First-principles data

Task: estimate the LDA result for Pd2CoFe9 (P4/mmm) (+1.5% biaxial strain parallel to (001)).
Answer: magnetization M 2.14 Bohr magnetons per atom

Task: estimate the r2SCAN result for Fe3Y (R-3m) (-2.4% biaxial strain parallel to (0001)).
Answer: magnetization M 1.61 Bohr magnetons per atom
Measurements on unstrained Fe3Y (R-3m) find a saturation moment per atom of 1.31 μB.

Q: What does LDA give for Cr4MgSe8 (R3m)?
A: The magnetization M is 0.78 Bohr magnetons per atom.

Task: estimate the PBE result for Co2Nb (P6_3/mmc).
Answer: magnetization M 0.40 Bohr magnetons per atom

Task: estimate the MS2 result for SnCoBaTe4 (I-4).
Answer: magnetization M 0.43 Bohr magnetons per atom

Q: What does vdW-DF-cx give for FeCoPdMn (Pmmm)?
A: The magnetization M is 2.15 Bohr magnetons per atom.

Q: What does BLYP give for CaLaRu2O6 (Fm-3m)?
A: The magnetization M is 0.23 Bohr magnetons per atom.

Q: What does PBE+U give for HgFeF4 (I4/mcm)?
A: The magnetization M is 0.00 Bohr magnetons per atom.

Q: What does WC give for AgCo (P-6m2)?
A: The magnetization M is 0.88 Bohr magnetons per atom.

Q: What does optB86b-vdW give for NaMoCs2F6 (Fm-3m) (-1.2% biaxial strain parallel to (111))?
A: The magnetization M is 0.30 Bohr magnetons per atom.

Q: What does PBE give for Ba2YRuO6 (Fm-3m)?
A: The magnetization M is 0.30 Bohr magnetons per atom.

Q: What does revPBE give for AuNi3 (Pm-3m) (remark: doubtful)?
A: The magnetization M is 0.37 Bohr magnetons per atom.
In the lab, Ni0.75Au0.25 (alloy, Fm-3m) shows a saturation moment per atom of 0.32 μB (quenched solid solution, from saturation magnetisation extrapolated to 0 K).

Q: What does PBEsol+U give for TaTiO4 (Cmmm)?
A: The magnetization M is 0.11 Bohr magnetons per atom.

Q: What does PBEsol give for La2ScTiO6 (P4/mmm)?
A: The magnetization M is 0.03 Bohr magnetons per atom.

Task: estimate the LDA result for MnCoNi6 (C2/m) (+1% biaxial strain in the (001) plane).
Answer: magnetization M 1.03 Bohr magnetons per atom

Task: estimate the PBE result for Fe2CrB3 (Amm2).
Answer: magnetization M 0.61 Bohr magnetons per atom

Q: What does AM05 give for Ti4Co5Ni (P4/mmm)?
A: The magnetization M is 0.08 Bohr magnetons per atom.

Task: estimate the PBEsol result for β-FeB (Pnma) (-2.25% biaxial strain in the (001) plane, other dimensions held).
Answer: magnetization M 0.56 Bohr magnetons per atom
In the lab, FeB (Pnma) shows a net moment of 0.55 μB/atom (from magnetic isotherms, on a polycrystal).

Q: What does PBE give for Cr2OTeCl2 (Pmm2)?
A: The magnetization M is 1.09 Bohr magnetons per atom.

Q: What does PW91 give for NbTiO4 (I-4m2) (+0.8% biaxial strain parallel to (001))?
A: The magnetization M is 0.10 Bohr magnetons per atom.

Task: estimate the LDA (VWN) result for PdCo3 (Imm2) (FM).
Answer: magnetization M 1.35 Bohr magnetons per atom

Task: estimate the PBEsol result for CrCuBa2F8 (Fmmm).
Answer: magnetization M 0.31 Bohr magnetons per atom

Q: What does LDA give for WReTe4 (P-6m2) (at 0.5 GPa)?
A: The magnetization M is 0.00 Bohr magnetons per atom.

Task: estimate the r2SCAN result for SnFeBa2O6 (P4/mmm).
Answer: magnetization M 0.40 Bohr magnetons per atom

Task: estimate the vdW-DF result for Cr2ZrHf2N5 (I4/mmm).
Answer: magnetization M 0.55 Bohr magnetons per atom

Task: estimate the PBE result for Zn4CuO5 (R3m).
Answer: magnetization M 0.00 Bohr magnetons per atom

Task: estimate the PBE+U result for NaTi4Ni3O12 (Im-3).
Answer: magnetization M 0.25 Bohr magnetons per atom

Task: estimate the PBE+U result for Bi6NiCo2O18 (P321).
Answer: magnetization M 0.20 Bohr magnetons per atom

Q: What does vdW-DF-cx give for PdPtFeCr (Pmm2)?
A: The magnetization M is 0.00 Bohr magnetons per atom.

Q: What does r2SCAN give for In2EuAs2 (P6_3/mmc) (+2% strain applied along the [1-100] axis)?
A: The magnetization M is 1.40 Bohr magnetons per atom.
Experiment gives unstrained In2EuAs2 (P63/mmc) a saturation moment per atom of 1.38 μB (single crystal, in a saturating field, 2 K, magnetization isotherm).

Q: What does PBE give for CoPt (C2/m)?
A: The magnetization M is 1.13 Bohr magnetons per atom.
When CoPt (tetragonal, P4/mmm) is measured, the saturation moment per atom is 1.18 μB (low temperature).

Task: estimate the LDA result for GdBa (Pm-3m) (-1% biaxial strain parallel to (001)).
Answer: magnetization M 3.75 Bohr magnetons per atom